Simulation summary

| Formula | Symmetry | Method | Remark | Top optical phonon [cm-1] | measured |
|---|---|---|---|---|---|
| LaCrAsO | P4/nmm, no. 129 | r2SCAN | without LO-TO splitting | 431 | - |
| weberite-type Ag$_{2}$MgInF$_{7}$ | - | r2SCAN | has imaginary modes; without LO-TO splitting | 561 | - |
| Y$_{3}$BiS$_{6}$ | R$\bar{3}$, no. 148 | r²SCAN+rVV10 | without LO-TO splitting | 339 | - |
| glaserite-type K$_{3}$ScV$_{2}$O$_{8}$ | - | r2SCAN | without LO-TO splitting | 969 | - |
| CaHf(SO$_{4}$)$_{3}$ | R3c, no. 161 | r2SCAN | without LO-TO splitting | 1356 | - |
| ThIrGa | P$\bar{6}$2m, no. 189 | r2SCAN | without LO-TO splitting | 200 | - |
| NbS | P$\bar{6}$m2, no. 187 | r2SCAN | without LO-TO splitting | 365 | - |
| GeO$_{2}$ | Cc, no. 9 | r2SCAN | without LO-TO splitting | 1009 | GeO2 (rutile-type, P42/mnm): highest zone-centre phonon 873 cm⁻¹ (300 K, micro-Raman spectroscopy) |
| Ga$_{4}$SnSb$_{2}$Te | I$\bar{4}$2m, no. 121 | r²SCAN+rVV10 | without LO-TO splitting | 241 | - |
| ZnAs2 | P21/c | r2SCAN | without LO-TO splitting | 271 | - |
| zinc blende MnSe | F$\bar{4}$3m, no. 216 | r2SCAN | without LO-TO splitting | 215 | - |
| Cu$_{2}$InGaTe$_{4}$ | I$\bar{4}$, no. 82 | r²SCAN+rVV10 | without LO-TO splitting | 199 | - |